Y2ZrGeSe6 (space group P-1)
functional: r²SCAN+rVV10
atomic volume: 24.4 Å³ per atom

B20 CoSi (space group P2_13, cubic)
functional: r2SCAN meta-GGA
atomic volume: 10.5 Å³ per atom

ZnAu3GaSe4 (space group P2)
functional: r²SCAN+rVV10
atomic volume: 24.1 Å³ per atom

Li5SbSe (space group I41md)
functional: r2SCAN meta-GGA
atomic volume: 18.0 Å³ per atom

AuCd (space group P213)
functional: r2SCAN meta-GGA
atomic volume: 19.3 Å³ per atom
experimental value: AuCd (Pm-3m): volume = 18.30 Å³/atom (diffraction)

ZrTiCr2Mn2 (space group Imm2)
functional: r2SCAN meta-GGA
atomic volume: 15.4 Å³ per atom

BiGeTe3 (space group R-3, rhombohedral)
functional: r²SCAN+rVV10
atomic volume: 33.9 Å³ per atom

PdTiO4 (space group Cmmm)
functional: HSEsol
atomic volume: 10.1 Å³ per atom